Calculated properties

We ran PBEsol on NTa (Fm-3m, No. 225) (remark: in r2SCAN the structure is unstable, or nearly so, even before it's strained) and found that its a is 4.377 Å. Experiment gives it a = 4.323 Å (cubic, powder).

We ran LDA on perovskite CaTiO3 with 4 Sn for Ti in 8 formula units (one quasi-random cell, stress-free, space group P1, pseudocubic axes a ≤ b ≤ c) (remark: not checked against measurements) and found that its a is 3.825 Å, its lattice constant b is 3.851 Å, its c-axis lattice constant is 3.852 Å, its V/f.u. is 56.71 Å3, its avg. ∠M–X–M (X = anion linking MX₆ octahedra) is 148.6 ° and its max. cell-angle deviation from 90° is 1.7 °.

When wurtzite AlN with In on 4.17% of the cation sites and La on 4.17% of the cation sites (stress-free, one quasi-random Al44In2La2N48 cell) is calculated with r2SCAN+rVV10 (remark: not checked against measurements), the lattice constant a is 3.158 Å and the c-axis lattice parameter is 5.059 Å.

We ran PBEsol on Cu2TiAl (Fm-3m) and found that its a is 5.9572 Å. In the lab, it shows a = 6.024 Å.

When wurtzite GaN alloyed with In at 16.7% of the cation sites ((0001) film at -3% biaxial strain, one quasi-random Ga40In8N48 cell) is calculated with PBEsol (remark: not checked against measurements), the lattice constant a is 3.144 Å and the c-axis lattice parameter is 5.359 Å.

When rutile TiO2 with 2 Ti replaced by Ge in a supercell of 8 formula units (one quasi-random cell, stress-free, space group P1, the ideal rutile cell's axes a ≤ b) is calculated with PBEsol (remark: not checked against measurements), the a is 4.552 Å, the lattice constant b is 4.552 Å, the c-axis lattice constant is 2.935 Å, the V/f.u. is 30.40 Å3 and the max. cell-angle deviation from 90° is 0.1 °.

We ran r2SCAN on Ti2C (Fd-3m) and found that its a is 8.621 Å. Experiment gives it a = 8.6 Å (ordered carbon vacancies, 33 at.% C).

We ran r2SCAN on BaAu (Pnma) (axes b < c < a) and found that its a is 8.373 Å, its lattice constant b is 4.992 Å and its c-axis lattice parameter is 6.412 Å. Measurements on BaAu (Pnma) find a = 8.331, b = 4.931, c = 6.393 Å (diffraction, on the paper's own axes).

When polar orthorhombic (Pca21) HfO2 with Al on 6.25% of the cation sites and Ta on 6.25% of the cation sites (stress-free, one quasi-random Hf28Al2Ta2O64 cell) is calculated with HSE06 (remark: not checked against measurements), the lattice constant a is 5.256 Å, the b is 4.993 Å and the c-axis lattice parameter is 5.038 Å.

When polar o-ZrO2 with 3.12% of the cations replaced by Mg and 1.56% of the O sites left vacant as compensation ((001) film at -2% biaxial strain, one quasi-random Zr31MgO63 cell) is calculated with PBEsol (remark: not checked against measurements), the lattice constant a is 5.143 Å, the b is 4.948 Å and the c-axis lattice parameter is 5.151 Å.

When layered hexagonal (held flat) AlN with Ca on 8.33% of the cation sites and Si on 8.33% of the cation sites (clamped to the wurtzite phase's (0001) plane at +1% biaxial strain, one quasi-random Al40Ca4Si4N48 cell) is calculated with r2SCAN+rVV10 (remark: not checked against measurements), the lattice constant a is 3.172 Å and the c-axis lattice parameter is 4.412 Å.

When Zn-Si codoped zincblende GaN with 25% and 25% of the cations replaced, respectively (stress-free, one quasi-random Ga24Zn12Si12N48 cell) is calculated with LDA (remark: not checked against measurements), the lattice constant a is 4.390 Å.

When polar o-HfO2 with 6.25% of the cations replaced by Sc and 1.56% of the O sites left vacant as compensation ((001) film at -3% biaxial strain, one quasi-random Hf30Sc2O63 cell) is calculated with r2SCAN+rVV10 (remark: not checked against measurements), the lattice constant a is 5.067 Å, the b is 4.868 Å and the c-axis lattice parameter is 5.159 Å.

When polar o-ZrO2 with 3.12% of the cations replaced by Ba and 1.56% of the O sites left vacant as compensation ((111) film at 0% biaxial strain, one quasi-random Zr31BaO63 cell) is calculated with r2SCAN (remark: not checked against measurements), the lattice constant a is 5.307 Å, the b is 5.075 Å and the c-axis lattice parameter is 5.122 Å.

We ran PBEsol on AlN, layered hexagonal, buckling suppressed by constraint, cation-site dopants Zn (16.7%) and Zr (16.7%) (stress-free, one quasi-random Al32Zn8Zr8N48 cell) (remark: not checked against measurements) and found that its lattice constant a is 3.395 Å and its c-axis lattice parameter is 4.353 Å.

We ran r2SCAN on CaIn (Pm-3m, No. 221) (remark: the lattice has imaginary phonons at 295 K in one or more functionals) and found that its a is 3.840 Å. In experiments on it, a = 3.856 Å (CsCl type).

We ran r2SCAN+rVV10 on polar o-ZrO2 co-doped on the cation sublattice with Y (3.12%) and Ta (3.12%) (stress-free, one quasi-random Zr30YTaO64 cell) (remark: not checked against measurements) and found that its lattice constant a is 5.273 Å, its b is 5.065 Å and its c-axis lattice parameter is 5.087 Å.

When CoAl (Pm-3m) is calculated with RPBE, the a is 2.873 Å. Measurements on it find a = 2.86 Å.

When germanium-doped zinc blende GaN, 18.8% of cation sites, with vacancy compensation on 6.25% of cation sites (stress-free, one quasi-random Ga36Ge9N48 cell) is calculated with PBEsol (remark: not checked against measurements), the lattice constant a is 4.485 Å.

We ran PBEsol on anatase TiO2 with 3 Hf for Ti in 8 formula units (one quasi-random cell, stress-free, space group P2, the ideal anatase cell's axes a ≤ b) (remark: not checked against measurements) and found that its a is 3.845 Å, its lattice constant b is 3.845 Å, its c-axis lattice constant is 9.988 Å, its V/f.u. is 36.91 Å3 and its max. cell-angle deviation from 90° is 0.1 °.

We ran r2SCAN+rVV10 on Sc-substituted AlN in the rocksalt structure (Sc cation-site fraction 37.5%) (stress-free, one quasi-random Al30Sc18N48 cell) and found that its lattice constant a is 4.233 Å.

We ran r2SCAN on a random fcc Cu0.917Al0.083 solid solution and found that its lattice constant a is 3.599 Å, its mean Al-Al bond distance is 2.716 Å, its mean d(Al-Cu) is 2.552 Å and its mean Cu-Cu bond distance is 2.543 Å.

When wurtzite Ga0.75Sc0.25N alloyed with Gd at 16.7% of the cation sites (stress-free, one quasi-random Ga28Sc12Gd8N48 cell) is calculated with LDA (remark: not checked against measurements), the lattice constant a is 3.365 Å and the c-axis lattice parameter is 5.166 Å.

We ran LDA on polar o-HfO2 co-doped on the cation sublattice with Al (6.25%) and V (6.25%) (stress-free, one quasi-random Hf28Al2V2O64 cell) (remark: not checked against measurements) and found that its lattice constant a is 5.182 Å, its b is 4.922 Å and its c-axis lattice parameter is 4.970 Å.